DFT results

1. K2CaCl4 (Pbam): r2SCAN+rVV10 E_form -2.5 eV per atom
2. magnesium fluoride (Imma): DFT-r2SCAN E_form -3.7 eV per atom; vs observed: MgF2 (P42/mnm): formation enthalpy = -1124 kJ/mol (298 K, experimental value from the JANAF tables)
3. CsNd2CuSe4 (Cmcm): r2SCAN+rVV10 E_form -1.8 eV per atom
4. FeNi2Rh3 (Cmmm): DFT-r2SCAN E_form 0.0 eV per atom
5. Th6Mn23-type Lu6Fe23: DFT-r2SCAN E_form -0.1 eV per atom
6. Y5Ir2 (C2/c): DFT-r2SCAN E_form -0.7 eV per atom
7. Sr8Mg2Ag (C2/m): DFT-r2SCAN E_form 0.0 eV per atom
8. La2RhAu (R-3m): DFT-r2SCAN E_form -0.8 eV per atom